tetragonal AuCs5O2S (space group P4/mmm, No. 123) by LAK → volume 37.8 Å³/atom
tetragonal Sn2AuInAg2 (space group P-4m2, No. 115) by SevenNet-l3i5 (machine-learned potential) (remark: doubtful: it relaxed to a cell whose proportions differ from the given one's by over 8%) → volume 24.6 Å³/atom
InPO4 (space group Cmmm) by DFT-PBEsol → calculated band gap 1.06 eV; vs expt.: InPO4 (orthorhombic, Cmcm): band gap 4.5 eV
hexagonal NiTiSi (space group P-62m, No. 189) by MACE-MPA-0 (machine-learned potential) → volume 13.2 Å³/atom; vs expt.: NiTiSi (Pnma): volume 13.19 Å³/atom (diffraction)
tetragonal AgCaAsO4 (space group I-4, No. 82) by MACE-MPA-0 (machine-learned potential) → formation energy -1.75 eV atom⁻¹
orthorhombic PtTe5 (space group Cmmm, No. 65), at 4.5 GPa by optPBE-vdW → lowest zone-center optical phonon frequency (negative if imaginary) 33.90 cm^-1
Ta4Au (space group Fmmm), -2% biaxial strain in the (010) plane by PET-OMAD-S (machine-learned potential) → energy relative to the unstrained structure 9.758 meV atom⁻¹, mean biaxial stress (tension positive) -4.670 GPa
orthorhombic CdSiPBi (space group I2_12_12_1, No. 24) by DFT-r2SCAN → formation energy 0.04 eV atom⁻¹
hexagonal LiKTe (space group P-6m2, No. 187) by optPBE-vdW → volume 32.3 Å³/atom; vs expt.: LiKTe (P4/nmm): volume 30.12 Å³/atom (diffraction)
FeC2 (space group Cmmm), on the lattice of FeB2 by DFT-r2SCAN (remark: doubtful) → highest Γ-point phonon frequency of the simulation cell 1371 cm^-1
BaSn2Te3 (space group P-3m1) by MACE-MPA-0 (machine-learned potential) → formation energy -0.76 eV atom⁻¹
TeSe3O (space group P1) by AM05 → me* 1.07 m₀
cubic MgCa3Se4 (space group P-43m, No. 215) by PET-OMAD-S (machine-learned potential) → ΔE_mix vs. F-43m MgSe and F-43m CaSe 16.69 meV atom⁻¹
Ge3Sn3S4Se2 (space group P3m1) by DFT-PBEsol → lowest zone-center optical phonon frequency (negative if imaginary) -57.10 cm^-1
tetragonal GaB2N2P (space group I-4m2, No. 119), +2.4% equibiaxial strain in (001) by PET-OMat-S (machine-learned potential) → volume 10.1 Å³/atom
rhombohedral BiY6O12 (space group R-3, No. 148) by DFT-r2SCAN (remark: without LO-TO splitting) → highest Γ-point phonon frequency 629 cm^-1